Computed values

According to HSE06, a (001)-oriented film of PbS (lead sulfide) (~15 Å thick, outermost Pb replaced by Zn) has an E_vac − E_CBM of 5.4 eV. According to PBEsol, a MnZnF2Cl2(1 0 0) slab (Cmmm, #65) (13.6 Å thick film) has an E_vac − E_CBM of 5.4 eV. According to PBE+D3(BJ), the (11-20) surface of In4GaP5 (R3m) (4.2 Å film) has an E_vac − E_CBM of 3.7 eV. According to LDA, a sheet of WSeTe (P63mc) (1 layer) (remark: doubtful) has an E_vac − E_CBM of 4.3 eV. At the PBE+D3(BJ) level, a sheet of ZrPCl (P3m1) (3 layers) (remark: doubtful) shows an E_vac − E_CBM of 3.8 eV. According to PBE, the (100) surface of SrCaTi2O6 (I-42m) (5.5 Å film) has an E_vac − E_CBM of 2.4 eV. According to PBE, a GaAlN2(0 1 0) slab (Pmc21, #26) (5.4 Å thick film) has an E_vac − E_CBM of 3.5 eV. According to HSE06, the (110) surface of Ba2S3 (I41md) (8.6 Å film) has an E_vac − E_CBM of 1.6 eV. At the LDA level, the (110) surface of InN (F-43m) (10.6 Å film) shows an E_vac − E_CBM of 5.1 eV. In the lab, InN (P63mc) shows an electron affinity of 5.8 eV (approximate value). At the PBE+D3(BJ) level, a 2D sheet of tetradymite-type Sb2SeTe2 (layer count 1) shows an E_vac − E_CBM of 4.2 eV. At the r2SCAN+rVV10 level, a 2D sheet of WMo3S8 (Cm, #8) (layer count 1) shows an E_vac − E_CBM of 4.3 eV. According to PBE+rVV10L, a 2D sheet of tetragonal tin monoxide (2-layer-thick film) has an E_vac − E_CBM of 3.6 eV. When SnO (P4/nmm) is measured, the electron affinity is 3.8 eV (printed film about 4 nm thick, UPS). At the PBE level, a 2D sheet of BiSbSe3 (R3m, #160) (3-layer-thick film) (remark: doubtful) shows an E_vac − E_CBM of 5.1 eV. According to PBE0@PBE, a 2D sheet of InGaSe2 (R3m, #160) (2-layer-thick film) (remark: doubtful) has an E_vac − E_CBM of 4.2 eV. According to HSE06@PBE, a zinc-blende ZnS(1 1 0) slab (15.4 Å thick film) has an E_vac − E_CBM of 3.6 eV. When it is measured, the electron affinity is 3.8 eV ((110) face, photoemission ionisation energy minus band gap). According to r2SCAN, a Mg2SSe(11-20) slab (R3m, #160) (10.3 Å thick film) has an E_vac − E_CBM of 3.0 eV. At the WC level, an Al2CTe(11-20) slab (R3m, #160) (3.6 Å thick film) shows an E_vac − E_CBM of 3.5 eV. According to r2SCAN, a neutral S-on-Se antisite in a sheet of Ga2SeS (36-site supercell) (remark: doubtful) has an E_vac − E_CBM of 3.5 eV. According to HSE06@PBE, a 2D sheet of SiAs (silicon arsenide) has an E_vac − E_CBM of 3.4 eV. At the PBEsol level, the (11-20) surface of CuPt-ordered InAlP2 (R3m) (8.0 Å film) shows an E_vac − E_CBM of 4.2 eV. At the r2SCAN level, the (11-20) surface of In4GaAs2Sb3 (R3m) (6.7 Å film) shows an E_vac − E_CBM of 4.5 eV. According to PBEsol, the (110) surface of TiSnSe4 (Imma) (5.2 Å film) has an E_vac − E_CBM of 5.2 eV. According to PBE, a Hg2MgSTe2(1 0 0) slab (Imm2, #44) (6.7 Å thick film) has an E_vac − E_CBM of 4.3 eV. According to PBEsol+D3(BJ), a GeSiO4(0 0 1) slab (P21/c, #14) (7.0 Å thick film) has an E_vac − E_CBM of 4.2 eV. At the PBEsol+D3(BJ) level, a 2D sheet of 2H-tin disulfide (2-layer-thick film) shows an E_vac − E_CBM of 5.2 eV. When SnS2 (P-3m1) is measured, the electron affinity is 4.2 eV. At the PBE level, a 2D sheet of WMoO6 (Pmn21, #31) (layer count 1) (remark: doubtful) shows an E_vac − E_CBM of 7.0 eV. At the PBE level, a (11-20)-oriented film of CdZnS2 (film thickness ~8 Å, plane indexed on the ordered lattice) shows an E_vac − E_CBM of 3.9 eV. According to PBE, a Ga2AlN3(0 1 0) slab (Imm2, #44) (4.7 Å thick film) has an E_vac − E_CBM of 4.0 eV. According to RPBE, a (110)-oriented film of ZnSe (zinc selenide) (approximately 8 Å thick) has an E_vac − E_CBM of 3.4 eV. At the LDA level, the (0 0 1) surface of NaBH4 (sodium borohydride) (P42/nmc, #137) (8.7 Å thick film) shows an E_vac − E_CBM of 0.9 eV. At the vdW-DF-cx level, the (0 1 0) surface of Ta2O5 (tantalum pentoxide) (Cmmm, #65) (6.6 Å thick film) shows an E_vac − E_CBM of 3.8 eV. Measurements on Ta2O5 (phase not stated) find an electron affinity of 3.3 eV. According to SCAN, a Mg4TeSe3(11-20) slab (R3m, #160) (6.5 Å thick film) has an E_vac − E_CBM of 3.1 eV.